First-principles data

Ge4SPoTe2 (space group Fmm2); PET-MAD-S 1.6 (machine-learned potential); frequency of the lowest Γ-point optical mode (negative values denote imaginary frequencies): -65.62 cm-1
GeI4 (space group I-42m); rev-vdW-DF2; atomic volume: 43.1 Å3/atom; vs expt.: GeI4 (Pa-3): volume 42.02 Å³/atom (diffraction)
MnTaMoIr (space group F-43m); PBEsol; bulk modulus K: 248 GPa
Ta5Nb (space group P-3m1); vdW-DF3-opt1; computed band gap: 0.00 eV
Pd2CdAuZn (space group Cmcm); PET-OMat-S (machine-learned potential); frequency of the lowest Γ-point optical mode (negative values denote imaginary frequencies): 50.91 cm-1
Fe2AgSe2 (space group I4/mmm); PBEsol; atomic volume: 16.6 Å3/atom
Ta5Co4Mo (space group P4/mmm); EAM (force field); stiffness matrix element C44: 83.08 GPa; Hill-averaged Poisson ratio: 0.391; speed of sound (longitudinal, polycrystalline): 4.027 km/s; shear sound speed (polycrystalline): 1.703 km/s; Debye temperature derived from elastic moduli: 233.7 K
BaZnCd6 (space group P4/mmm); HSE06; computed band gap: 0.00 eV
W3CAs (space group Cmcm); LDA (remark: doubtful: it includes the strain energy of another functional's geometry); formation energy per atom: 0.15 eV/atom
Au (space group Fm-3m), -1.5% biaxial strain in the (111) plane; LDA; near-Fermi-level density of states (DOS, window half-width ≈ 0.2 eV): 0.277 states/eV per atom; mean Fermi velocity ⟨vF⟩: 13.58 10⁵ m/s; average in-plane normal stress (+ tensile, − compressive): -3.555 GPa
18R-SnSe2; rev-vdW-DF2; atomic volume: 26.2 Å3/atom; vs expt.: SnSe2 (P-3m1): volume 25.64 Å³/atom (diffraction)
CO2 (space group R-3c), at 1 GPa; HSE06+D3; computed band gap: 8.47 eV